rev-vdW-DF2 predicts that monoclinic ordered SnS0.25Se0.25Te0.5 in P2/m has an average volume per atom of 30 Å3/atom. MEAM (force field) gives L12 Fe3Pt in Pm-3m (at 9 GPa) an average volume per atom of 12 Å3/atom. As measured, Fe3Pt (Pm-3m) at ambient pressure has a volume of 12.97 Å³/atom (diffraction). MACE-MPA-0 (machine-learned potential) gives orthorhombic ZrGe3O8 in C222 an average volume per atom of 12 Å3/atom. DFT (r2SCAN) predicts that tetragonal In3P2As in I-4m2 (+1.6% biaxial strain in the (100) plane) has an average volume per atom of 27 Å3/atom. Stillinger-Weber (force field) predicts that rhombohedral ordered Cd0.5Hg0.5Te in R3m (+1.5% uniaxial strain along [0001]) has an average volume per atom of 34 Å3/atom. DFT (PBE) gives antiperovskite Rb3AuO in Pm-3m an average volume per atom of 36 Å3/atom. In experiments on it, the volume is 33.29 Å³/atom (diffraction). DFT (LDA) predicts that YIn4N5 in I4/m has an average volume per atom of 13 Å3/atom. MACE-MPA-0+D3(BJ) (machine-learned potential) predicts that monoclinic Mg2ZnCl6 in C2/m (-2% biaxial strain in the (001) plane) has an average volume per atom of 21 Å3/atom. optB88-vdW gives orthorhombic TiSi2O6 in C222 (-2.25% biaxial strain in the (100) plane) an average volume per atom of 15 Å3/atom. DFT (PBEsol) gives tetragonal ordered Zr0.5Ti0.5S2 in P-4m2 an average volume per atom of 19 Å3/atom. PET-OMat-S+D3(BJ) (machine-learned potential) gives alpha-copper indium selenide an average volume per atom of 24 Å3/atom. Measurements on CuInSe2 (I-42d) find a volume of 24.24 Å³/atom (diffraction). PW91 gives cubic trizinc diantimonide in Pn-3m an average volume per atom of 26 Å3/atom. PBE+U predicts that cubic Gd4CoAl in F-43m has an average volume per atom of 26 Å3/atom. MACE-MPA-0 (machine-learned potential) predicts that hexagonal MnNiGe in P63/mmc has an average volume per atom of 13 Å3/atom. Stillinger-Weber (force field) predicts that orthorhombic ordered Cd0.5Zn0.5S in Ima2 has an average volume per atom of 22 Å3/atom. DFT (PBEsol) gives tetragonal AgCuIn2Se4 in I-4 an average volume per atom of 26 Å3/atom. DFT (PBEsol) gives orthorhombic nickel monosilicide in Pnma (at 4.5 GPa) an average volume per atom of 12 Å3/atom. As measured, NiSi (Pnma) at ambient pressure has a volume of 12.10 Å³/atom (diffraction). r²SCAN+rVV10 predicts that tetragonal Pb2ZnF6 in I4/mmm has an average volume per atom of 13 Å3/atom. optB88-vdW gives InGa2As3 in P3m1 an average volume per atom of 26 Å3/atom. DFT (PBE) predicts that Na3VAs2Cl2 in Fmm2 has an average volume per atom of 30 Å3/atom. DFT (PBE) gives TaNbN2 in Pmm2 an average volume per atom of 11 Å3/atom. PET-OMat-S (machine-learned potential) gives hexagonal close-packed yttrium (+1.2% biaxial strain in the (0001) plane) an average volume per atom of 33 Å3/atom. Measurements on unstrained Y (P63/mmc) find a volume of 33.01 Å³/atom (diffraction). PET-OMat-S+D3(BJ) (machine-learned potential) predicts that tetragonal ordered BaZr0.5Ti0.5O3 in P4/mmm (+2% biaxial strain in the (110) plane) has an average volume per atom of 14 Å3/atom. DFT (PBE) predicts that tetragonal Nb2CN in P4/nmm (-0.8% uniaxial strain along [001]) has an average volume per atom of 11 Å3/atom.